DFT results

CoRuAl2 (P4/mmm)
functional: r2SCAN+rVV10
formation energy per atom: -0.61 eV atom⁻¹

MoSnS4, freestanding sheet
functional: LDA
remark: doubtful: it includes the strain energy of another functional's geometry
formation energy per atom: -0.49 eV atom⁻¹

GeS (Cmcm)
functional: TPSS
remark: doubtful: it includes the strain energy of another functional's geometry
formation energy per atom: -0.29 eV atom⁻¹
lab value: GeS (orthorhombic, Pnma): formation enthalpy -69 kJ/mol, or -0.358 eV/atom

Ge2SbAlSe5 (P3m1)
functional: LDA
formation energy per atom: -0.39 eV atom⁻¹

Pr3AlC (Pm-3m)
functional: r²SCAN
remark: doubtful: the cells may be in different spin or electronic states, so their differences needn't come from the stated change
formation energy per atom: -0.34 eV atom⁻¹

InGaN2 (P-4m2)
functional: PET-MAD-S 1.6 (machine-learned potential)
formation energy per atom: -0.34 eV atom⁻¹

Mn2FeSi12 (P-1)
functional: GGA-PBE
formation energy per atom: -0.03 eV atom⁻¹

Sr2RuSnO6 (I4/m)
functional: GGA-PBE
remark: doubtful: it includes the strain energy of another functional's geometry
formation energy per atom: -1.96 eV atom⁻¹

HfSiO4 (I4_1md)
functional: MACE-MPA-0+D3(BJ) (machine-learned potential)
formation energy per atom: -3.18 eV atom⁻¹
lab value: HfSiO4 (I41/amd): formation enthalpy -2050 kJ/mol, or -3.542 eV/atom (powder, 298 K, drop solution calorimetry)

SnCuO2 (P4mm)
functional: PBE+D3(BJ)
remark: doubtful: it relaxed to a cell whose proportions differ from the given one's by over 8%
formation energy per atom: -0.82 eV atom⁻¹

InAsO4 (P3_121)
functional: PBE+D3(BJ)
remark: doubtful: it includes the strain energy of another functional's geometry
formation energy per atom: -1.30 eV atom⁻¹
lab value: InAsO4 (phase not stated): formation enthalpy -233.8 kcal/mol, or -1.69 eV/atom (298 K)

TaTi4N5 (P-6m2)
functional: PET-OMat-S (machine-learned potential)
formation energy per atom: -1.44 eV atom⁻¹

rock-salt ZrN
functional: GGA-PBE
formation energy per atom: -1.74 eV atom⁻¹
lab value: formation enthalpy -87 kcal/mol, or -1.89 eV/atom (298 K)

In3AuSn (Cm)
functional: GGA-PBEsol
formation energy per atom: -0.06 eV atom⁻¹

LiPtGa2 (Fm-3m)
functional: LDA
formation energy per atom: -0.67 eV atom⁻¹

ordered Na3OBr0.5I0.5 (P4/mmm)
functional: GGA-PBEsol
remark: doubtful: it includes the strain energy of another functional's geometry
formation energy per atom: -1.38 eV atom⁻¹